First-principles data

## Mg4CuAg3Sb4 [I-4m2]
r2SCAN results
volume per atom: 22 Å3/atom

## (2 0 1) Fe2SnS4 surface [P-42m]
r2SCAN results
ionization potential (IP): 5.4 eV

## Tb3HfS6 [Pnnm]
r2SCAN+rVV10 results
ρ_calc: 6.80 g/cm³
energy relative to competing phases: 4 meV/atom
Fermi-level density of states: 0.20 per eV per atom

## Ag2ZnSiTe4 [I-42m], temperature: 300
r2SCAN results
largest eigenvalue of κ_lat (r2SCAN, phonon BTE, T = 300 K): 1.58 W m⁻¹ K⁻¹
average lattice thermal conductivity κ_L at 300 K without isotope scattering (Boltzmann transport equation, r2SCAN): 1.44 W m⁻¹ K⁻¹
fractional four-phonon contribution to the inverse lifetime of heat-carrying phonons at 300 K from Boltzmann transport theory at the r2SCAN level: 21.6 %
cutoff MFP giving half of the total lattice thermal conductivity at 300 K by the BTE with the r2SCAN meta-GGA: 33.9 nm
κ_lat along the a axis at 300 K from the phonon Boltzmann equation in r2SCAN: 1.58 W m⁻¹ K⁻¹
lattice thermal cond. κ_latt ∥ b (T = 300 K, r2SCAN, Boltzmann eq.): 1.58 W m⁻¹ K⁻¹

## Cd2GaNbO6 [P2_1/c]
r2SCANh results
calculated smallest direct gap: 4.04 eV
calculated E_g (with SOC): 4.04 eV
ρ_calc: 7.19 g/cm³
energy relative to competing phases: 21 meV/atom

## Ba3Ru2O10 [P3]
r2SCAN results
remark: the magnetic order is undecided
magnetic moment per atom: 0.1 μB per atom

## In2Al3BiSb4 [R3m], (11-23) surface
r2SCAN+rVV10 results
surface formation energy: 0.7 J/m²

## chromium tantalate [Cmmm]
r2SCAN+U results
calculated smallest direct gap: 1.41 eV
calculated E_g (with SOC): 1.39 eV
measured: CrTaO4 (alloy, P42/mnm): band gap = 2.82 eV (UV-vis diffuse reflectance)